Simulation summary

r2SCAN gives the (010) surface plane of HfCoNiSi₂ in #12 (3.7 Å film) a mean distance to the closest neighbouring atom of 2.299 Å, a film thickness (nucleus to nucleus) of 2.810 Å and a separation of the closest pair of atoms of 2.185 Å.
Experimentally, InP (F-43m) has a formation enthalpy of -75 kJ/mol (298 K, thermochemical tables). r2SCAN predicts that zinc-blende InP in F-43m (remark: doubtful: it includes the strain energy of another functional's geometry) has a ΔE_f of -0.38 eV/atom.
MS2 gives a nanosheet of PbO an EA of 2.18 eV.
PBE+D3 predicts that Al₅GaN₄AsP in #143 has a ΔE_f of -0.80 eV/atom.